At the DFT-HSE06 level, hexagonal palladium monotelluride shows an electronic density of states near the Fermi level (within about 0.2 eV) of 0.430 states/eV per atom and an average Fermi velocity of 6.941 10⁵ m/s. At the PET-MAD-S 1.6 (machine-learned potential) level, rhombohedral Sn4Se3Te [R-3m] shows a lowest Γ-point phonon frequency excluding acoustic modes (imaginary reported as negative) of -33.69 cm-1. At the DFT-r2SCAN level, ScZrN [P-6m2] (+0.75% biaxial strain in the (11-20) plane) shows an electronic density of states near the Fermi level (within about 0.2 eV) of 0.335 states/eV per atom, a strain energy Es of 1.538 meV atom⁻¹ and a mean biaxial stress (tension positive) of 2.005 GPa. According to DFT-PBEsol, MgPb2Sn2S5 [Imm2] has a V/N of 23 A^3/atom. At the PET-OMat-S (machine-learned potential) level, tetragonal GaPt2Zr2Sb [I-42d] shows a second-order elastic constant C44 of 68.68 GPa, a Poisson's ratio (Hill) of 0.303, a polycrystalline P-wave velocity of 4.648 km/s, a vt (polycrystal) of 2.471 km/s and a θD from elastic constants of 298.0 K. At the TM level, orthorhombic IrB (iridium monoboride) [Pnma] shows a formation enthalpy of -0.2 eV per atom. According to rVV10, trigonal Pt3SeS3Te2 [P3m1] has an electronic density of states near the Fermi level (within about 0.2 eV) of 0.402 states/eV per atom. At the PET-OMat-S+D3(BJ) (machine-learned potential) level, monoclinic GeBiTe2Se [C2] (-1% biaxial strain in the (001) plane) shows a lowest Γ-point phonon frequency excluding acoustic modes (imaginary reported as negative) of 20.38 cm-1. At the DFT (LDA) level, Ba2ZnO3 [Pnma] (on the lattice of Sr2ZnO3) shows a theoretical direct band gap of 2.832 eV. At the PET-OMAD-S (machine-learned potential) level, Li2MgZnAs2 [P-4m2] shows a Voigt–Reuss–Hill shear modulus of 17.20 GPa, an E_VRH of 45.01 GPa, a second-order elastic constant C11 of 96.00 GPa, a second-order elastic constant C12 of 10.30 GPa, a second-order elastic constant C13 of 15.26 GPa and a second-order elastic constant C33 of 78.84 GPa. According to DFT-HSE06, tetragonal CsLi2I3 [P-4m2] (at 4 GPa) has a theoretical direct band gap of 4.978 eV. According to rVV10, Hf2VSe4Te2 [P3m1] has a K0 of 33 GPa. At the DFT-PBEsol level, cubic Na2PtF6 (sodium hexafluoroplatinate) [Fm-3m] shows an electron effective mass of 1.45 m_e. At the PET-OMAD-S (machine-learned potential) level, tetragonal Zn4MgO5 [I4/mmm] (-0.75% biaxial strain in the (100) plane) shows a strain energy Es of 1.130 meV atom⁻¹ and a mean biaxial stress (tension positive) of -2.531 GPa. According to DFT-PBEsol, cubic AlRhZrSr [F-43m] has a V/N of 19 A^3/atom. At the DFT (LDA) level, monoclinic InAl3GaBAs6 [Cm] (remark: doubtful: it includes the strain energy of another functional's geometry) shows an alloy formation enthalpy from the Cm parent compounds GaAl4BAs6 and GaIn4BAs6 of 16.03 meV atom⁻¹. At the DFT-PBEsol level, HfPb2O6 [P-31m] shows a V/N of 13 A^3/atom. According to DFT (LDA), MgSn2 [R32] (on the lattice of MgIn2) (remark: doubtful) has an electronic density of states near the Fermi level (within about 0.2 eV) of 0.455 states/eV per atom. At the DFT-PBEsol level, KLaHf2O6 [P4/mmm] shows a V/N of 14 A^3/atom. At the DFT-r2SCAN level, tetragonal Al4FeTi3 [P4/mmm] (on the lattice of Mn3FeAl4) (remark: doubtful: it relaxed to a cell whose proportions differ from the given one's by over 8%) shows a lowest Γ-point phonon frequency excluding acoustic modes (imaginary reported as negative) of 138.8 cm-1. According to r2SCAN+rVV10, cubic NiMg3O4 [Pm-3m] (-1.5% uniaxial strain along [110]) has a V/N of 9 A^3/atom. According to GW (G0W0 from HSE06), Ba4Te3Se [Pm-3m] has a theoretical VBM–CBM gap of 3.0 eV. According to OFR2, L12 Pd3Ti [Pm-3m] (+1.5% biaxial strain in the (111) plane) has an average Fermi velocity of 2.170 10⁵ m/s, a strain energy Es of 7.661 meV atom⁻¹ and a mean biaxial stress (tension positive) of 5.621 GPa. According to HSE12, tetragonal PbMg2SiSb4 [I-4] (+1.6% biaxial strain in the (001) plane, other dimensions held) has a theoretical VBM–CBM gap of 0.8 eV. According to DFT-HSE06, monoclinic ScNbO4 (scandium niobate) [C2/m] (remark: without LO-TO splitting) has an ω_max(Γ) of 886 cm-1. At the DFT-HSE06 level, AgCu [Amm2] shows a V/N of 17 A^3/atom. According to DFT-HSE06, monoclinic AlInSe3 [Cc] has a lattice parameter a of 6.910 Å, a cell length b of 12.31 Å, a cell length c of 6.802 Å, a volumetric mass density of 4.500 g cm⁻³, a mean nearest-neighbour (NN) spacing of 2.405 Å and an angle between the a and c axes of the conventional cell of 105.0 °. According to HSEsol, ZnIn3PTe4 [P1] has a theoretical direct band gap of 1.458 eV. At the TPSS level, TiCrSi4C6 [Pmm2] shows an electronic density of states near the Fermi level (within about 0.4 eV) of 0.190 states/eV per atom, a spin polarization around the Fermi energy of 51.65 % and a largest on-site spin moment of 1.808 Bohr magnetons. At the vdW-DF3-opt1 level, hexagonal InCl (indium(I) chloride) [P6_3/mmc] shows a V/N of 38 A^3/atom. Experimentally, InCl (P213) has a volume of 29.56 Å³/atom (diffraction). At the DFT-r2SCAN level, Zr6NiGa2 [P-62m] shows a V/N of 20 A^3/atom. According to PET-OMat-S (machine-learned potential), tetragonal Al6IrAgNi2Pt2 [I4mm] has a θD from elastic constants of 308.8 K.